Computed values

At the PET-OMat-S (machine-learned potential) level, GeSc2Se2Te2 [I-4m2, No. 119] ((001) plane strained biaxially by -1%) shows a V/N of 26 Å^3/atom.
When Pd (Fm-3m) is measured, the volume is 14.71 Å³/atom (diffraction). According to PET-OMAD-S (machine-learned potential), Pd [Fm-3m] has a V/N of 15 Å^3/atom.
When AlP (F-43m) is measured, the static permittivity is 9.8 (zincblende). According to DFT-PBE, B3 AlP has an ε(0) of 10.
In experiments on Cu (Fm-3m), the volume is 11.81 Å³/atom (diffraction). According to DFT-PBEsol, Cu [Fm-3m] has a V/N of 11 Å^3/atom.
At the vdW-DF-cx level, FePtPdNi [R3m, No. 160] ((10-10) plane strained biaxially by -1%) shows a near-Fermi-level density of states (DOS, window half-width ≈ 0.2 eV) of 0.992 states/eV per atom, a Fermi velocity averaged over the Fermi surface of 3.439 10⁵ m/s, a spin polarization near EF of -45.05 % and a largest atomic spin magnetic moment of 2.792 μB.
At the DFT (LDA) level, MgSc [Pm-3m, No. 221] (at the lattice parameters of MgEr) shows a near-Fermi-level density of states (DOS, window half-width ≈ 0.2 eV) of 1.416 states/eV per atom and a Fermi velocity averaged over the Fermi surface of 2.885 10⁵ m/s.
According to DFT-PBE, ordered GaSb0.75P0.25 [P-43m, No. 215] has a V/N of 27 Å^3/atom.
According to PW91, LiAgSn2 [P-3m1, No. 164] (at a pressure of 2 GPa) has a calculated electronic band gap of 0.0 eV.
According to DFT-r2SCAN, a 2D sheet of ordered In0.5Ga0.5Se has a calculated Eg^dir of 2.149 eV.
According to PET-MAD-S 1.6 (machine-learned potential), MgAg2 [Immm] (-0.75% uniaxial strain along [001]) has a strain energy Es of 0.130 meV per atom and a longitudinal stress in uniaxial tension (+) or compression (−) of -0.341 GPa.
According to PET-OMAD-S (machine-learned potential), IrRhPt6 [P-6m2] has a V/N of 15 Å^3/atom.
According to DFT-PBEsol, TaMn2 Laves phase ((10-10) plane strained biaxially by -1%) (remark: doubtful) has a total magnetic moment per atom of 0.0 μB per atom.